Calculations on cubic AlP (-1.5% uniaxial strain along [110]) with GFN1-xTB (tight binding) yield a volume per atom of 21.3 Å^3/atom.
With PBE0, we obtain for Al₄PAs₂Sb (space group Cm) a computed minimum direct energy gap of 2.367 eV.
With MACE-MPA-0 (machine-learned potential), we obtain for W₃NbSi₈ (space group Cmmm) (+2% uniaxial strain along [010]) a volume per atom of 13.8 Å^3/atom.
With PBE, we obtain for ZnMg₃O₄ (space group R3̄m) (-3% biaxial strain in the (0001) plane) an ε⊥ (normal to the (0001) plane) of 1.376 %.
Calculations on Sn₂AuPd₂Cu (space group P3̄m1) with PET-OMat-S (machine-learned potential) yield a formation energy from the elements of -0.26 eV/atom.
Calculations on ZrSi₃O₈ (space group Fmm2) with PBE yield a computed energy band gap of 4.87 eV.
Calculations on alpha-MgCl2 (space group R-3m) with GW (G₀W₀@PBE) yield a computed minimum direct energy gap of 8.138 eV. Experiment gives MgCl2 (R-3m) a band gap of 9.2 eV.
Calculations on NbTa₂Ge₆ (space group C222) (+3% biaxial strain in the (010) plane) with PET-OMat-S (machine-learned potential) yield a volume per atom of 17.2 Å^3/atom.
With PBE, we obtain for Ga₄NiFeLa₂ (space group Amm2) (+2.4% biaxial strain in the (001) plane) a net spin moment of 0.27 μB/atom.
Calculations on MoTiZr₂N₄ (space group I4̄m2) (-1% biaxial strain in the (001) plane) with r2SCAN yield a volume per atom of 10.8 Å^3/atom.
With PBE, we obtain for CoMn₃Si₄ (space group R3) (-2% uniaxial strain along [0001]) a volume per atom of 11.2 Å^3/atom.
With MACE-MPA-0 (machine-learned potential), we obtain for Nb₂TaN₃ (space group Cmcm) (Cmcm order with 56% unlike pairs) a volume per atom of 10.8 Å^3/atom.
With PBE+U, we obtain for MnPbF₄ (space group I4₁/a) a formation energy from the elements of -2.80 eV/atom.
With revPBE, we obtain for Pd₃CoGeSi₃ (space group Pm) (remark: doubtful: it includes the strain energy of another functional's geometry) a formation energy from the elements of -0.45 eV/atom.
With PET-OMat-S+D3(BJ) (machine-learned potential), we obtain for Zn4Te3Se (space group P-43m) a frequency of the lowest Γ-point optical mode (negative values denote imaginary frequencies) of 44.17 cm⁻¹.
Calculations on Sr6SnPbO2 (space group P4/mmm) (P4/mmm order with 33% unlike pairs) with optB88-vdW yield a computed energy band gap of 0.00 eV.
Calculations on NbP (space group I41md) (+1.5% biaxial strain in the (100) plane) with PBEsol yield a volume per atom of 15.8 Å^3/atom.
With r2SCAN, we obtain for WTa5Cr2N8 (space group C2/m) (no spin) a density of states N(E) averaged over approximately EF ± 0.4 eV of 0.432 states/eV per atom and an energy referenced to the state obtained from a ferromagnetic (FM) initial guess of 351.7 meV per Cr atom.
With PET-OMAD-S (machine-learned potential), we obtain for fergusonite NbYO₄ (at 5 GPa) an enthalpy difference with respect to the P4̄m2 structure of -186.4 meV/atom.
With PET-MAD-S 1.6 (machine-learned potential), we obtain for Hg₃Pb₂S₅ (space group I4̄m2) (remark: without LO-TO splitting) a highest phonon wavenumber at q = 0 (without LO–TO splitting) of 250 cm⁻¹.
Calculations on GeBi₃SbTe₇ (space group P3m1) (-3% biaxial strain in the (0001) plane) with optB86b-vdW yield a computed energy band gap of 0.27 eV.
Calculations on Te₃MoO₁₂ (space group R3̄) (-0.5% biaxial strain in the (0001) plane) with PBE yield an ε⊥ (normal to the (0001) plane) of 0.363 %.
Calculations on Al₃Ga₂P₂As₃ (space group R3m) with PBEsol yield a computed minimum direct energy gap of 1.202 eV.
With SevenNet-0 (machine-learned potential), we obtain for FeAu₃ (space group C2/m) (remark: doubtful: it relaxed to a cell whose proportions differ from the given one's by over 8%) a GH of 19.94 GPa, an E_Hill of 56.45 GPa, a ν (Hill average) of 0.416, a polycrystalline longitudinal elastic wave velocity vl of 2.930 km/s, a speed of sound (shear waves, polycrystal) of 1.112 km/s and a Debye temperature derived from elastic moduli of 147.1 K.
Calculations on ZrGeO₄ (space group C2/m) (on the lattice of ZrTiO4) with HSE06 yield a computed minimum direct energy gap of 4.770 eV.
Calculations on WFeBa₂O₆ double perovskite (space group Fm3̄m) with PW91 yield a density of states N(E) averaged over approximately EF ± 0.2 eV of 0.224 states/eV per atom, a spin polarization near the Fermi level of -100 % and a largest atomic spin magnetic moment of 3.611 Bohr magnetons. When WFeBa2O6 (I4/m) is measured, the ordered moment is 3.49 μB (for Fe, 10 K, neutron powder diffraction).
With PBE, we obtain for HfCu₃NaSe₄ (space group P4̄3m) (remark: doubtful: it includes the strain energy of another functional's geometry) a formation energy from the elements of -0.67 eV/atom.
Calculations on MoTi₄C₅ (space group R3̄m) (+1.5% uniaxial strain along [0001], other dimensions held) with PBE yield a computed energy band gap of 0.00 eV.
With PBE, we obtain for AlMg (space group Fd3̄m) a volume per atom of 19.5 Å^3/atom.
With PBEsol, we obtain for 21R-SiC (space group R3m) (+3% uniaxial strain along [0001]) a volume per atom of 10.6 Å^3/atom. Measurements on unstrained SiC (P3m1) find a volume of 10.33 Å³/atom (diffraction).
Calculations on InCuNiCo (space group F4̄3m) with PET-OMat-S (machine-learned potential) yield a formation energy from the elements of 0.15 eV/atom.
Calculations on AlGaLa₂O₆ (space group R3̄) with SevenNet-0+D3(BJ) (machine-learned potential) yield a frequency of the lowest Γ-point optical mode (negative values denote imaginary frequencies) of 27.43 cm⁻¹.